Calculated properties

DFT-LDA gives Mg2ZnO3 [P-3m1] (+1.2% biaxial strain in the (0001) plane) a V/N of 9.3 Å³/atom. PBE+D3(BJ) gives ordered SnS$_{1.5}$Se$_{0.5}$ [Pmc2$_{1}$] a V/N of 23.4 Å³/atom. DFT-LDA predicts that AlHfB$_{4}$ [Pmmm] has a V/N of 8.9 Å³/atom. PBE+D3(BJ) predicts that NbW3S8 [P-6m2] has a V/N of 17.6 Å³/atom. rev-vdW-DF2 predicts that ordered NaBr$_{0.75}$Cl$_{0.25}$ [Pm$\bar{3}$m] (at 0.5 GPa) has a V/N of 24.6 Å³/atom. MACE-MPA-0 (machine-learned potential) predicts that Mg2SSe [P4/mmm] (-0.75% uniaxial strain along [110]) has a V/N of 19.2 Å³/atom. PET-MAD-S 1.6 (machine-learned potential) predicts that CSi$_{2}$ [P$\bar{3}$m1] has a V/N of 13.1 Å³/atom. PET-OMAD-S (machine-learned potential) gives AlAgCaLi [F$\bar{4}$3m] (at 2.5 GPa) a V/N of 18.4 Å³/atom. DFT (PBE) gives In2S3 [R-3c] (+0.8% biaxial strain in the (0001) plane) a V/N of 23.1 Å³/atom. Experimentally, unstrained In2S3 (R-3c) has a volume of 21.83 Å³/atom (diffraction). PET-OMat-S+D3(BJ) (machine-learned potential) predicts that β-BiI [C2/m] has a V/N of 39.3 Å³/atom. Experimentally, BiI (C2/m) has a volume of 39.78 Å³/atom (diffraction). DFT (PBE) predicts that ordered Al$_{0.75}$In$_{0.25}$As [P$\bar{4}$3m] (-0.5% uniaxial strain along [110]) has a V/N of 24.8 Å³/atom. vdW-DF2 gives CuAu-I ordered In$_{0.5}$Ga$_{0.5}$As [P$\bar{4}$m2] a V/N of 29.4 Å³/atom. DFT (PBEsol) predicts that Sc$_{5}$YN$_{6}$ [P2/m] has a V/N of 11.7 Å³/atom. SCAN gives Zr3C2 [R3m] a V/N of 15.8 Å³/atom. DFT (PBE) predicts that orthorhombic MgCuO2 [Ama2, orthorhombic] has a V/N of 12.6 Å³/atom. PET-OMat-S (machine-learned potential) predicts that Sc3Al [P63/mmc] has a V/N of 21.8 Å³/atom. DFT (PBEsol) predicts that triiron tetrasulfide [Fd$\bar{3}$m] has a V/N of 14.2 Å³/atom. When Fe3S4 (R-3m) is measured, the volume is 17.13 Å³/atom (diffraction). GFN1-xTB (tight binding) gives VTi$_{2}$WS$_{8}$ [Cmm2] (+1.2% biaxial strain in the (001) plane) (remark: doubtful: it relaxed to a cell whose proportions differ from the given one's by over 8%) a V/N of 18.6 Å³/atom. DFT (PBEsol) gives TaGe [F$\bar{4}$3m] a V/N of 24.3 Å³/atom. rev-vdW-DF2 gives ZnSnS$_{2}$ [R3m] a V/N of 24.8 Å³/atom. DFT (PBEsol) gives ordered Sn$_{0.4}$Ge$_{0.6}$Se$_{0.4}$Te$_{0.6}$ [Cm] (-3% biaxial strain in the (001) plane) a V/N of 25.5 Å³/atom. DFT (PBE) predicts that beta-elemental tin has a V/N of 28.4 Å³/atom. When it is measured, the volume is 27.06 Å³/atom (298 K, diffraction). r2SCAN meta-GGA predicts that Ta2MoSi6 [I4/mmm] has a V/N of 14.1 Å³/atom. DFT (PBE) gives CaMgF4 [Cmmm] (+3.6% uniaxial strain along [100]) a V/N of 14.0 Å³/atom.